Ga2Te5 (No. 87) by r2SCAN → lattice parameter a 8.145 Å, c-axis lattice parameter 6.917 Å; vs measured: a = 7.913, c = 6.848 Å (X-ray diffraction)
SnBeSb2, (110)-cut slab, thickness ≈ 11 Å, indices referred to the ordered cell by PBEsol → vacuum work function 4.62 eV
Zn3Cd2S3Se2(11-20) surface (No. 160), 8.0 Å thick layer by PET-OMat-S+D3(BJ) (machine-learned potential) → surface energy 0.48 J m-2
ZnRu2V (No. 123) by PET-MAD-S 1.6 (machine-learned potential) → elastic stiffness constant C44 68.90 GPa, isotropic Poisson ratio (VRH) 0.317
IrHf2Si2(100) surface (No. 127), 6.2 Å thick layer by HSE06 (remark: doubtful: it includes the strain energy of another functional's geometry) → surface energy 2.32 J m-2
Ga3PdMg2(10-10) surface (No. 194), 13.6 Å thick layer by r2SCAN → surface energy 0.71 J m-2
Mg8La (I4/mmm), (110) surface, 20.3 Å film by mBEEF (remark: doubtful: it includes the strain energy of another functional's geometry) → surface energy 0.79 J m-2
RbCl2(100) surface (No. 139), 4.5 Å thick layer by HSE06 → calculated band-gap energy 3.96 eV